Simulation summary

DFT-r2SCAN gives CoIrPdNi5Si8 (space group Pm) a mean atomic volume of 13 Å³ per atom. DFT-PBEsol gives KNa3Ag8S6 (space group Cm) a mean atomic volume of 20 Å³ per atom. DFT-PBEsol gives Na3LiCu4O4 (space group Imm2) a mean atomic volume of 14 Å³ per atom. DFT-PBE predicts that technetium (Tc) (space group Fm-3m) has a mean atomic volume of 14 Å³ per atom. Experimentally, Tc (P63/mmc) has a volume of 14.30 Å³/atom (diffraction).